Computed values

Compound  Symmetry  Case  Theory  Remark  Result  lab value
Mo2S2SeTe  P21/m  -  DFT (PBEsol)  -  theoretical density 6.092 g/cc; nearest-neighbor distance averaged over all atoms 2.476 Å; a-axis lattice constant 6.550 Å; lattice constant b 3.177 Å; unit cell dimension c 12.12 Å; conventional unit cell angle β 90.00 deg  -
C5H12N2S  P2_1/c, No. 14  pressurized to 0.5 GPa  HSE06+D3(BJ)  doubtful: the cell isn't fully relaxed  volume 9 Å^3/atom  C5H12N2S (P21/c) at ambient pressure: volume 9.82 Å³/atom (293 K, diffraction)
NbWO4  Cmmm  -  DFT (PBEsol)  -  E_form -2.3 eV per atom  -
Cd8Cu  C2/m  -  DFT (PBEsol)  -  theoretical density 8.822 g/cc; nearest-neighbor distance averaged over all atoms 2.804 Å; a-axis lattice constant 11.68 Å; lattice constant b 2.991 Å; unit cell dimension c 11.78 Å; conventional unit cell angle β 118.3 deg  -
ZrTiAs2Se2  C2/c, No. 15  -  DFT (LDA)  doubtful: it includes the strain energy of another functional's geometry  energy per atom referenced to the Imm2 atomic arrangement 3.936 meV atom⁻¹  -
Ge4STe3  R3m, No. 160  biaxial ε∥ = +1%, (0001) plane  DFT (r2SCAN)  -  energy relative to the unstrained structure 1.091 meV atom⁻¹; mean in-plane stress (negative in compression) 0.669 GPa  -
Ti2TaNbNi2Ge10  I4/mmm, No. 139  -  DFT (r2SCAN)  -  calculated bandgap 0.0 eV  -
Cr11Si5  Pm-3m, No. 221  -  DFT (r2SCAN)  doubtful  net spin moment 0.6 μ_B/atom  -
CaLi4Sb2  R-3m, No. 166  -  DFT (r2SCAN)  -  E_form -0.9 eV per atom  -
inverse Heusler Fe2CoSi  F-43m, No. 216  biaxial ε∥ = +3%, (001) plane  PET-OMat-S (machine-learned potential)  -  energy relative to the unstrained structure 16.77 meV atom⁻¹; mean in-plane stress (negative in compression) 7.980 GPa  -
TaNb3C4  P2_1/m, No. 11  pressurized to 3 GPa  SCAN  -  density of states within about 0.4 eV of the Fermi energy 0.340 states/eV per atom  -
ReMo3SSe7  P3m1  -  rVV10  -  density of states within about 0.4 eV of the Fermi energy 0.349 states/eV per atom; spin polarization near EF 12.64 %; maximum spin magnetic moment on a single atom 0.353 μ_B  -
Y2MnNi4Sb3  P-4m2, No. 115  -  PBEsol+DMFT  -  highest long-lived on-site d-electron moment in the paramagnetic (PM) phase 3.595 μ_B; max. d-shell μ_inst 3.730 μ_B  -
Mn3Ge  Pm-3m, No. 221  shear strain of +4.5% between the [001] and [110] directions  WC  -  density of states within about 0.2 eV of the Fermi energy 1.127 states/eV per atom; mean magnitude of the group velocity on the Fermi surface 1.828 10⁵ m/s; spin polarization near EF 63.80 %; maximum spin magnetic moment on a single atom 1.655 μ_B  unstrained Mn3Ge (D0_19, P63/mmc): ordered moment 2.4 μB (for Mn, 77 K, composition Mn3.4Ge)
manganese disulphide  R-3m, No. 166  at the lattice parameters of TiS2  TM  -  net spin moment 1.0 μ_B/atom  -
RbNa5As2  Immm, No. 71  biaxial ε∥ = +0.5%, (010) plane  DFT (r2SCAN)  -  energy relative to the unstrained structure 0.120 meV atom⁻¹; mean in-plane stress (negative in compression) 0.184 GPa  -
EuPd5  F-43m, No. 216  -  hybrid DFT (HSE06)  -  density of states within about 0.2 eV of the Fermi energy 0.728 states/eV per atom; spin polarization near EF 30.43 %; maximum spin magnetic moment on a single atom 6.501 μ_B  -
La4IrO7  C2/m, No. 12  pressurized to 2 GPa  DFT (r2SCAN)  -  density of states within about 0.4 eV of the Fermi energy 0.209 states/eV per atom  -
UNiP2  P4/nmm  -  DFT (PBEsol)  -  bulk modulus K 158 GPa  -
RhNiSi3Ge  Pm, No. 6  -  DFT (r2SCAN)  -  a-axis lattice constant 6.796 Å; lattice constant b 3.951 Å; unit cell dimension c 6.866 Å; theoretical density 6.074 g/cc; nearest-neighbor distance averaged over all atoms 2.375 Å; conventional unit cell angle β 109.2 deg  -
Nb2MoPt  P4/mmm, No. 123  -  OFR2  -  volume 16 Å^3/atom  -
CsScMnCl6  P312  on the lattice of CsScMnBr6  MS1  -  calculated bandgap 3.4 eV  -
zirconium(IV) sulfide  P6_3mc, No. 186  biaxial ε∥ = +1%, (0001) plane  rev-vdW-DF2  -  volume 23 Å^3/atom  -
LiGeBiTe3  P3m1, No. 156  -  rev-vdW-DF2  -  c33 48.73 GPa; c44 18.89 GPa; ν_VRH 0.254; vL (polycrystal) 3.097 km/s; polycrystalline shear wave velocity 1.780 km/s; ΘD (elastic) 190.1 K  -